First-principles data

crystal	space group	system	method	remark	result	expt.
hexagonal C<sub>2</sub>CrNb	P-6m2, hexagonal	-	PBE	-	E<sub>f</sub> -0.04 eV per atom	-
monoclinic ordered Sn<sub>0.125</sub>Si<sub>0.875</sub>C	Pm, monoclinic	-	r2SCAN	-	E<sub>f</sub> -0.16 eV per atom	-
NbOS	-	freestanding sheet	PBEsol	-	a-axis lattice constant 3.120 Å; mean NN distance 2.205 Å; vertical distance between the top and bottom atoms 2.707 Å; shortest Nb nearest-neighbour distance 2.082 Å; largest Nb–ligand distance in the first coordination shell 2.082 Å	-
monoclinic CoFe<sub>3</sub>Pt<sub>4</sub>	C2/m, monoclinic	-	PBE	-	shortest Pt nearest-neighbour distance 2.670 Å; largest Pt–ligand distance in the first coordination shell 2.728 Å	-
GaTe	-	sheet, -1.2% biaxial strain in its plane	HSE06@PBE	-	CBM depth below vacuum 3.43 eV	-
monoclinic Pd<sub>2</sub>Sr<sub>2</sub>Zn	C2/c, monoclinic	-	MACE-MPA-0 (machine-learned potential)	-	wavenumber of the lowest-lying optical phonon at the Brillouin zone centre (negative if imaginary) 59.90 cm-1	-
tetragonal CuLi<sub>2</sub>S<sub>2</sub>	P-4m2, tetragonal	P-4m2 site ordering, fraction of unlike pairs = 67%	PBE	-	volume 17.3 A^3/atom	-
monoclinic ordered Sn<sub>0.25</sub>Ge<sub>0.125</sub>Si<sub>0.625</sub>	Cm, monoclinic	-	MACE-MPA-0 (machine-learned potential)	-	Debye temperature derived from elastic moduli 315.6 K	-
HfZrSi2	P4/mmm	-	PET-MAD-S 1.6 (machine-learned potential)	-	shear modulus (VRH average) 44.01 GPa; Young's modulus E in the Hill approximation 118.1 GPa; C<sub>11</sub> 187.5 GPa; C<sub>12</sub> 158.5 GPa; C<sub>13</sub> 27.10 GPa; C<sub>33</sub> 317.0 GPa	-
monoclinic B<sub>7</sub>N<sub>8</sub>Sc	Cm, monoclinic	under uniaxial strain of +2% in the [010] direction	PBE+D3(BJ)	-	effective mass of electrons 1.13 m_e	-
PbSi4Ge5	I-4m2	+2% biaxial strain in the (001) plane	r2SCAN	-	strain energy E<sub>s</sub> 7.747 meV per atom; average in-plane normal stress (+ tensile, − compressive) 2.603 GPa	-
SrTiO3	R3m	-	PBEsol+U	doubtful	volume 11.9 A^3/atom	SrTiO3 (Pm-3m): volume = 11.85 Å³/atom (diffraction)